Calculated properties

## ordered Cs0.75Rb0.25Br (Im-3m)
HSE06 hybrid DFT results
calculated widest gap near the Fermi level: 5.305 eV
calculated gap between filled and empty levels: 5.305 eV

## B3 BeSe
HSE06 hybrid DFT results
calculated widest gap near the Fermi level: 3.469 eV
calculated gap between filled and empty levels: 3.469 eV
expt.: band gap = 4.2 eV

## AgAlSnTe4 (I-4)
r²SCAN50 results
calculated widest gap near the Fermi level: 3.370 eV
calculated gap between filled and empty levels: 3.370 eV

## CaMoO4 (C2/m)
r2SCAN meta-GGA results
calculated widest gap near the Fermi level: 4.388 eV
calculated gap between filled and empty levels: 4.388 eV
expt.: CaMoO4 (I41/a): band gap = 4.76 eV (single crystal, optical absorption edge)

## Al2Ga6P3As5 (Pm), neutral Al-on-P antisite defect (site 1 of 3), 32 atoms per supercell
HSE06 hybrid DFT results
calculated widest gap near the Fermi level: 0.788 eV
calculated gap between filled and empty levels: 0.000 eV

## ordered GeSe0.25Te0.75 (Cm), P-on-Se substitution, site fraction 1/4
HSE06 hybrid DFT results
calculated widest gap near the Fermi level: 0.461 eV
calculated gap between filled and empty levels: 0.000 eV

## HfGeO4 (I41/a), Mg substituting for Hf, 1 in 4
GGA-PBEsol results
calculated widest gap near the Fermi level: 4.058 eV
calculated gap between filled and empty levels: 0.000 eV

## MgFe2P2O8 (P1)
LDA+U results
remark: doubtful
calculated widest gap near the Fermi level: 2.229 eV

## Zr2SnPtSe8 (P3m1), S substituting for Se (site 3 of 8), 1 in 32
HISS+SOC results
calculated widest gap near the Fermi level: 0.656 eV
calculated gap between filled and empty levels: 0.656 eV

## MoSrO4 (C2/c)
PBEsol+SOC results
calculated widest gap near the Fermi level: 3.850 eV
calculated gap between filled and empty levels: 3.850 eV

## AgNCO (P2_1/m), neutral C-site vacancy, 32 atoms per supercell
DD-r²SCANH results
remark: doubtful
calculated widest gap near the Fermi level: 2.931 eV

## La2CaSe4 (P2/m), Ag-on-Ca substitution, site fraction 1/4
HSE06 hybrid DFT results
calculated widest gap near the Fermi level: 2.106 eV
calculated gap between filled and empty levels: 0.000 eV

## AlGa3P2As2 (Pm), Si-on-P substitution (next to 4 Ga), site fraction 1/8
HSE06 hybrid DFT results
calculated widest gap near the Fermi level: 1.745 eV
calculated gap between filled and empty levels: 0.000 eV

## HgCdMg2Se4 (P3m1), In-on-Cd substitution, site fraction 1/4
TASK results
calculated widest gap near the Fermi level: 1.284 eV
calculated gap between filled and empty levels: 0.000 eV

## SrTa4O11 (P6322), Fe substituting for Ta (site 2 of 2), 1 in 8
HSE06 hybrid DFT results
calculated widest gap near the Fermi level: 1.224 eV
calculated gap between filled and empty levels: 1.224 eV
net spin moment of the cell: 3 μB
largest spin moment on one atom: 2.935 μB

## α-TeO2 (P41212), Co substituting for Te, 1 in 8
HISS results
remark: doubtful
calculated widest gap near the Fermi level: 1.708 eV
expt.: undoped TeO2 (α, P41212): optical gap = 3.75 eV

## Sc2S2BrI, neutral I-site vacancy in a sheet, 36 atoms per supercell
HSE06 hybrid DFT results
calculated widest gap near the Fermi level: 2.817 eV
calculated gap between filled and empty levels: 0.000 eV

## WSrO4 (C2/c), Ag-on-W substitution, site fraction 1/4
HSE06 hybrid DFT results
calculated widest gap near the Fermi level: 2.420 eV
calculated gap between filled and empty levels: 2.420 eV
net spin moment of the cell: 3 μB
largest spin moment on one atom: 0.898 μB

## SnPb3SeTe3 (R3m), I-on-Te substitution (site 1 of 3), site fraction 1/12
HSE06 hybrid DFT results
calculated widest gap near the Fermi level: 0.666 eV
calculated gap between filled and empty levels: 0.000 eV

## portlandite (CaH2O2), neutral Ca interstitial, 70 atoms per supercell
DD-r²SCANH results
remark: doubtful: a hybrid seldom loses a moment, so this one has probably kept a false state from its start
calculated widest gap near the Fermi level: 6.899 eV
net spin moment of the cell: 0.000 μB
largest spin moment on one atom: 0.000 μB

## K2Sb2SeTe3 (P1), neutral Se-on-Te antisite defect (site 2 of 3), 32 atoms per supercell
DD-RSH-CAM results
calculated widest gap near the Fermi level: 1.886 eV
calculated gap between filled and empty levels: 1.886 eV

## Pb7S5Se2 (C2/m), Au substituting for Pb (site 4 of 4), 1 in 21
GGA-PBEsol results
calculated widest gap near the Fermi level: 0.212 eV
calculated gap between filled and empty levels: 0.000 eV

## Y3CuSiSe7 (P63), neutral Y vacancy, 24-atom cell
EV93 results
remark: doubtful: the moment doesn't fit the electron count, so bands are partly filled on this k-mesh
calculated widest gap near the Fermi level: 1.898 eV
calculated gap between filled and empty levels: 0.000 eV

## SnGe2Si3N8 (Pm), In-on-Ge substitution (site 1 of 2), site fraction 1/4
r2SCAN meta-GGA results
calculated widest gap near the Fermi level: 2.303 eV
calculated gap between filled and empty levels: 0.000 eV

## Nb2AgF12, sheet
HSE06 hybrid DFT results
calculated widest gap near the Fermi level: 4.699 eV
calculated gap between filled and empty levels: 0.000 eV

## Zn6MgSe5Te2 (R3m), neutral Se-site vacancy (site 3 of 5), 42 atoms per supercell
HSE06 hybrid DFT results
calculated widest gap near the Fermi level: 1.308 eV
calculated gap between filled and empty levels: 1.308 eV

## GaSb (P4_2/mnm), neutral Ga-on-Sb antisite defect, 32 atoms per supercell
HSE06 hybrid DFT results
calculated widest gap near the Fermi level: 0.394 eV
calculated gap between filled and empty levels: 0.000 eV
expt.: undoped GaSb (ZnS type, F-43m): band gap = 0.7 eV (298 K)

## TlKRb2Br4 (P2/m), Cl-on-Br substitution (next to 2 K, 3 Rb and 1 Tl), site fraction 1/16
HSE06 hybrid DFT results
calculated widest gap near the Fermi level: 4.657 eV
calculated gap between filled and empty levels: 4.657 eV

## ordered In0.125Ga0.875P (R3m)
HSE06 hybrid DFT results
calculated widest gap near the Fermi level: 2.007 eV
calculated gap between filled and empty levels: 2.007 eV

## Al4InP4Sb (R3m), neutral Sb-site vacancy, 40 atoms per supercell
DD-r²SCANH results
calculated widest gap near the Fermi level: 0.486 eV
calculated gap between filled and empty levels: 0.486 eV
net spin moment of the cell: 1 μB
largest spin moment on one atom: 0.193 μB

## RaB2PbO6 (R-3), neutral O interstitial, 40 atoms per supercell
GGA-PBEsol results
calculated widest gap near the Fermi level: 1.620 eV
calculated gap between filled and empty levels: 0.269 eV

## CdLi2SiS4 (I-4)
AM05 results
calculated widest gap near the Fermi level: 3.236 eV
calculated gap between filled and empty levels: 3.236 eV
expt.: CdLi2SiS4 (Pmn21): band gap = 3.76 eV